1T-Te2Ti was studied in r2SCAN+D4, from the Fermi surface, where its average unscreened plasma frequency equals 2.59 eV. Within r2SCAN meta-GGA, tetragonal F3Na7Te2 in P4/mmm, no. 123 is found to have an average volume per atom of 19.5 A^3/atom. tetragonal MnMoRhRu in P4mm, no. 99 was studied in r2SCAN, from the Fermi surface, where its average unscreened plasma frequency equals 5.16 eV. MgBe2F6 in C2 was studied in r2SCAN meta-GGA, where its average volume per atom equals 12.8 A^3/atom. Within r2SCAN+rVV10, hexagonal CsO4SnV in P63mc, no. 186 is found to have a theoretical E_g^dir of 3.32 eV. Within r2SCAN+rVV10, orthorhombic BiCuK2 in Amm2, no. 38 is found to have an average volume per atom of 33.1 A^3/atom. orthorhombic BKLi2O3 in Amm2, no. 38 was studied in DFT (PBEsol), where its theoretical E_g^dir equals 3.05 eV. Within r2SCAN meta-GGA, rhombohedral ordered K0.7Na0.3Cl in R-3m, no. 166 is found to have a ΔH_f of -2.18 eV atom⁻¹. Within r2SCAN+rVV10, rhombohedral Pb4Se8Ta5Te2 in R3m, no. 160 is found to have an average volume per atom of 24.7 A^3/atom. ZnP4O11 in P21/c was studied in r2SCAN meta-GGA, where its average volume per atom equals 13.0 A^3/atom. As measured, it has a volume of 12.82 Å³/atom (diffraction). Within HSE06 hybrid DFT, triclinic Ca5Cl20Cs6In4 in P1, no. 1 is found to have a theoretical band gap of 4.37 eV. Within r2SCAN meta-GGA, trigonal BeLi2Pt3 in P-3m1, no. 164 is found to have an intrinsic resistivity at 300 K of 6.5 micro-ohm cm. tetragonal LiN2V in I-42d, no. 122 was studied in r2SCAN meta-GGA, where its theoretical E_g^dir equals 2.02 eV. rhombohedral Br2Ge3Te2 in R-3m, no. 166 was studied in r2SCAN+rVV10, where its magnetic moment per atom equals 0.00 μB per atom. γ′-Fe3NPt was studied in phonons alone in PBEsol, with the spins held in order, at 300 K, where its ρ_ph(300 K) equals 23.37 micro-ohm cm and its electron mean free path due to electron-phonon scattering at 300 K equals 8.3 nm. tetragonal BiCaHf in P4/nmm, no. 129 was studied in r2SCAN meta-GGA, where its theoretical band gap equals 0.00 eV. Within DD-r2SCANH with spin-orbit coupling, orthorhombic CaCuS3Sc in Cmcm, no. 63 is found to have a theoretical band gap of 2.04 eV. Within r2SCAN meta-GGA, AlB2-type BaGa2 is found to have a minimum over directions of the r2SCAN phonon-limited resistivity ρ at 300 K of 64.76 micro-ohm cm, a r2SCAN electrical resistivity anisotropy ratio (max/min) of 3.33, an electrical resistivity due to phonon scattering at 77 K, calculated with Ziman's formula and the r2SCAN functional of 16.70 micro-ohm cm, a r2SCAN relative temperature coefficient of the electron-phonon resistivity, d(ln ρ)/dT, at 300 K of 0.35 % per K, a r2SCAN Drude scattering time τ at 300 K of 6.8 fs and a ħω_p (r²SCAN) of 2.92 eV. Within r2SCAN meta-GGA, tetragonal CsP2Pt3Ru in I4/mmm, no. 139 is found to have a magnetic moment per atom of 0.00 μB per atom. Within r2SCAN, of the electrons alone, at long wavelengths, orthorhombic Bi2O2S in Pnnm, no. 58 is found to have a refractive index of 3.038 and a Δn of 0.279. Ag5Cu3S4 in R-3m was studied in r2SCAN meta-GGA (remark: without LO-TO splitting), where its highest Γ-point phonon frequency equals 394 1/cm. trigonal Cs2O3Te in P321, no. 150 was studied in r2SCAN, of the electrons alone, where its Δn equals 0.037 and its refractive index equals 1.697. Within r2SCAN meta-GGA, gamma-Ag10Br3Te4 is found to have a magnetic moment per atom of 0.00 μB per atom. Within r2SCAN, of the electrons alone, at long wavelengths, monoclinic ClO4Ta in P21, no. 4 is found to have a refractive index of 1.976 and a Δn of 0.525. Within r2SCAN meta-GGA, cubic CrCs2I6In in Fm-3m, no. 225 is found to have an average electron effective mass of 2.47 m₀. Within HSE06 hybrid DFT, chalcopyrite BeCN2 in I-42d, no. 122 is found to have a ΔH_f of -0.44 eV atom⁻¹. trigonal BiIPt in P3m1, no. 156 was studied in r2SCAN+D4, where its theoretical band gap equals 0.00 eV. spinel In2MgSe4 was studied in r2SCAN meta-GGA, where its pressure dependence of the mean index of refraction d⟨n⟩/dP equals -6.63 10⁻³ per GPa, its stress-optical constant C_max equals 15.29 per TPa, its highest AO figure of merit for longitudinal acoustic waves equals 5.42 10⁻¹⁵ s³/kg and its max. Brillouin FOM (n⁷p²/ρv) equals 56.6 10⁻⁹ m² s/kg. Within PET-OMAD, Zr3N in P63/mmc is found to have a thermal pressure coefficient at 300 K from a machine-learning potential of 2.55 MPa/K. C15 Laves phase BaPd2 was studied in r2SCAN meta-GGA, where its density equals 9.04 g/cm^3, its formation energy ΔE_cp relative to the most competing phases equals -73 meV/atom, its cohesive energy per atom equals 4.06 eV atom⁻¹ and its density of states at the Fermi energy equals 0.19 per eV per atom. Within HSE06 hybrid DFT, monoclinic Cd2PSbSr in P21/m, no. 11 is found to have a theoretical band gap of 0.68 eV. gamma-GaSe (start: r²SCAN) was studied in G0W0@r2SCAN, where its lowest direct r2SCAN+G0W0 bandgap equals 2.10 eV and its offset of the smallest direct gap above the band gap in G0W0 starting from r2SCAN equals 0.00 eV. Experiment gives it a band gap of 2.1 eV (Photoluminescence).